Computed values

orthorhombic Pd6 Se1 in Pnma, no. 62 / r2SCAN+rVV10 / cell volume per atom: 16 Å3/atom
monoclinic Ga7 La3 Pd4(001) in C2/m, no. 12 / r2SCAN+rVV10 / work function: 3.9 eV
monoclinic Al1 In3 N4 in Cm, no. 8 / hybrid DFT (HSE06) / cell volume per atom: 14 Å3/atom
TmTaGe in P4/nmm / DFT (r2SCAN) / shear modulus of elasticity: 62 GPa / tensile modulus: 160 GPa
monoclinic Cu1 Ga1 S1 Se1 in Cc, no. 9, neutral Cu vacancy, Cu-rich / DFT (r2SCAN) / E_form: 0.4 eV
Mg3HgTe4 in P-43m, interstitial Al / the study of a defect in HSE06 (in r2SCAN+rVV10's lattice) / depth of the defect donor level from the conduction band edge (HSE06 hybrid functional): 0.18 eV / HSE06 defect acceptor level above the VBM: 1.83 eV / deepest defect energy level above the VBM or below the CBM, whichever is closer (DFT-HSE06): 0.56 eV
triclinic C7 O1 S8 Y16 in P-1, no. 2, no spin / hybrid DFT (HSE06) / calculated band-gap energy: 0.0 eV
hexagonal Fe5 Si3 in P63/mcm, no. 193 / r2SCAN+rVV10 / degree of elongation of the equilibrium particle shape: 1 / flatness of the equilibrium crystal shape: 1.177 / proportion of the equilibrium particle surface occupied by the dominant facet type: 36 % / weighted surface energy of the Wulff shape: 2.28 J/m^2 / 5 nm particle formation energy: -0.057 eV/atom / sphericity of the Wulff shape: 0.96
triclinic La17 O36 Sc6 Tm1 in P1, no. 1 / hybrid DFT (HSE06) / D_calc: 5.76 g/cm3 / signed distance to the hull of all other phases (positive above): 37 meV/atom
antiperovskite Ni3CdC in Pm-3m / DFT (r2SCAN) / shear modulus of elasticity: 63 GPa / tensile modulus: 172 GPa
tetragonal Ag1 K1 Se1 in P4/nmm, no. 129 / hybrid DFT (HSE06) / calculated min. direct gap: 1.37 eV / calculated band gap with SOC: 1.27 eV / D_calc: 4.73 g/cm3 / signed distance to the hull of all other phases (positive above): 25 meV/atom [observed: density = 4.84 g/cm³ (PbFCl type, X-ray density, X-ray diffraction)]
Ta2NbC3 in Immm, (010) surface / DFT (r2SCAN) / work function: 3.6 eV
tetragonal Nb1 Ti2 Zn1(100) in I4/mmm, no. 139 / DFT (r2SCAN) / work function: 3.9 eV
cubic Bi3 In5 Se12 in Ia-3d, no. 230 / r2SCAN+rVV10 / calculated band-gap energy: 1.6 eV
triclinic WO3 / r2SCAN+rVV10 / net spin moment: 0.0 μB per atom
monoclinic Ba1 O3 Si1 in P21/c, no. 14 / DFT (r2SCAN) / net spin moment: 0.0 μB per atom
triclinic Ag40 Au15 Ni1 in P1, no. 1 / DFT (r2SCAN) / ΔEf: 0.0 eV/atom
cubic Ca1 Pt1 Si1(100) in P213, no. 198 / DFT (r2SCAN) / E_surf: 1.4 J/m^2
tetragonal Ba3 O7 Pb2 in I4/mmm, no. 139 / DFT (r2SCAN) / D_calc: 7.68 g/cm3 / signed distance to the hull of all other phases (positive above): 6 meV/atom / cohesive energy Ec: 4.72 eV/atom
PdSnSe in P213, (100) surface, slab: large / RPBE / adsorption energy of atomic oxygen at the GGA-RPBE level: 1.04 eV / E_ads of CO (RPBE): -0.35 eV / ΔE_O* − ΔE_CO* from RPBE: 1.393 eV
hexagonal N2 Si1 Y3 in P63/mmc, no. 194 / DFT (LDA) / net spin moment: 0.0 μB per atom
wurtz-stannite AgCd2GaS4 / HSE06+D3 / cell volume per atom: 23 Å3/atom [observed: volume = 23.30 Å³/atom (293 K, diffraction)]
monoclinic As3 Mg2 P1 Si2(210) in C2, no. 5 / DFT (r2SCAN) / E_surf: 0.8 J/m^2
orthorhombic O2 Sb2 Sr5 in Ima2, no. 46 / r2SCAN+rVV10 / cell volume per atom: 29 Å3/atom
rhombohedral Hg1 In1 Sb1 Te1(01-15) in R3m, no. 160 / r2SCAN+rVV10 / E_surf: 0.5 J/m^2
rock-salt MgS in Fm-3m, no. 225 / r2SCAN+rVV10 / CBM effective mass: 0.36 m_0
La3Al in Pm-3m, (110) surface / DFT (r2SCAN) / E_surf: 0.9 J/m^2
monoclinic Ge1 S2 in P21/c, no. 14 / the study of doping limits (r2SCAN+rVV10, against HSE06's band edges) / n-type pinning energy below the CBM: -0.01 eV
rhombohedral Al3 Ir1 Zr2(10-14) in R-3m, no. 166 / DFT (r2SCAN) / E_surf: 2.1 J/m^2
orthorhombic B6 Nb2 Ti3 in Cmmm, no. 65, P at an interstitial site / DFT (r2SCAN) (remark: with one B atom pushed out of its site, with the framework broken) / binding energy for single-P insertion: -3.00 eV
monoclinic LaTaO4 in P21/c / hybrid DFT (HSE06) / static dielectric constant: 48 [observed: static permittivity = 21.2 (monoclinic P21/c, ceramic, 300 K, infrared reflectivity fit)]
triclinic Be1 Br24 Cl12 Cs12 Pb11 in P1, no. 1 / DFT (r2SCAN) / ΔEf: -1.6 eV/atom